DFT results

HISS predicts that HfSi [Cmcm] has an electronic density of states near the Fermi level (within about 0.2 eV) of 0.191 states/eV per atom. HSEsol+SOC gives trigonal Ge2PtS2Te [P3m1] an electronic density of states near the Fermi level (within about 0.2 eV) of 0.501 states/eV per atom. HSE06 gives pseudobrookite-type magnesium dititanate a heat of formation of -3.16 eV atom⁻¹. In the lab, it shows a formation enthalpy of -2509 kJ/mol (298 K, NIST-JANAF thermochemical tables). PET-OMAD-S (machine-learned potential) gives tetragonal LaNa2Ba [P4/mmm] a lowest zone-centre optic mode frequency (negative when imaginary) of 29.26 cm⁻¹. PBEsol gives Ru4Ni3PdP4 [P-43m] a volume per atom of 13.0 Å3/atom. r2SCAN+SOC gives rhombohedral In5N3P2 [R-3m] (remark: doubtful) an electronic density of states near the Fermi level (within about 0.2 eV) of 0.216 states/eV per atom. LDA gives trigonal Ta2Nb2TiN5 [P3m1] (fixed TiNb2Mo2N5 cell) an electronic density of states near the Fermi level (within about 0.2 eV) of 0.283 states/eV per atom. HSE12 predicts that tetragonal AgCu3 [I4/mmm] has a lowest zone-centre optic mode frequency (negative when imaginary) of 110.5 cm⁻¹. PBEsol predicts that rhombohedral Cd3BeS2Se2 [R3m] (under biaxial strain of +0.5% in the (10-10) plane) has a lowest zone-centre optic mode frequency (negative when imaginary) of 29.32 cm⁻¹. HSE06 gives orthorhombic InAg2 [Cmcm] (under biaxial strain of -1.5% in the (001) plane) a lowest zone-centre optic mode frequency (negative when imaginary) of 54.82 cm⁻¹. MACE-MPA-0 (machine-learned potential) gives tetragonal HgAg2GeTe4 [I-4] (remark: without LO-TO splitting) an ω_max(Γ) of 173 cm⁻¹. HSE06 gives RuPt2Al4 [R-3m] (remark: without LO-TO splitting) an ω_max(Γ) of 363 cm⁻¹. PBEsol gives trigonal Al2AgAu2La [P-3m1] an elastic stiffness coefficient c33 of 122.5 GPa, an elastic stiffness coefficient c44 of 39.07 GPa, a Drude ħω_p (rms average over x, y and z) of 4.979 eV, an intraband plasma energy for polarisation parallel to the basal plane of 5.570 eV, a c-axis Drude plasma frequency of 3.513 eV and a directionally averaged resistivity–mean free path product of 12.99 10⁻¹⁶ Ω m². r2SCAN predicts that rock-salt HfC [Fm-3m] has a heat of formation of -1.14 eV atom⁻¹. As measured, it has a formation enthalpy of -225.9 kJ/mol (cubic, 298 K). GLLB-SC gives tetragonal MgCaSe2 [P4/mmm] (under biaxial strain of -1% in the (100) plane) a calculated min. direct gap of 3.451 eV. PBEsol gives SbAsO4 [I41/a] (remark: without LO-TO splitting) an ω_max(Γ) of 756 cm⁻¹.